PBEsol gives MoV$_2$ in Fd$\bar{3}$m, #227 a calculated band gap of 0.00 eV.
PBEsol gives ordered K$_{0.5}$Li$_{0.5}$I in P4/mmm, #123 a Hill shear modulus of 7.97 GPa, an E$_{Hill}$ of 20.42 GPa, a maximum phonon frequency at Γ (simulation cell) of 157.8 cm^-1, a Poisson's ratio (Voigt–Reuss–Hill average) of 0.280, a longitudinal wave speed c$_L$ in a polycrystal of 2.741 km s⁻¹ and a transverse sound velocity v$_t$ of the polycrystalline aggregate of 1.515 km s⁻¹.
Measurements on YNbO4 (C2/c) find a volume of 12.36 Å³/atom (diffraction). LDA gives fergusonite YNbO4 in C2/c an atomic volume of 11.7 Å³ per atom.
PBE predicts that Li$_2$PdH$_2$ in I4/mmm, #139 has a c-axis resistivity scaling figure of merit (ρ$_{0λ}$) of 393.9 10⁻¹⁶ Ω m².
When unstrained ZnTe (F-43m) is measured, the electron mass is 0.13 m_e. vdW-DF-C09 gives ZnTe in F-43m (+1% uniaxial strain along [111]) an electron band mass of 0.08 mₑ.
Experiment gives ZnGa2O4 (Fd-3m) a thermal conductivity of 22.13 W/(m K) (spinel, single crystal, 298 K). PET-OMat-S (machine-learned potential) gives spinel ZnGa$_2$O$_4$ a mean κ$_{lat}$ (T = 300 K) of 18.19 W/m·K and a mean phonon thermal conductivity κ$_{ph}$ at 300 K, excluding phonon-isotope scattering of 18.46 W/m·K.
GW (G0W0 from PBE) gives half-Heusler YNiSb a calculated band gap of 0.88 eV.
EAM (force field) gives NiWMoAl in F$\bar{4}$3m, #216 a bulk elastic modulus of 144 GPa.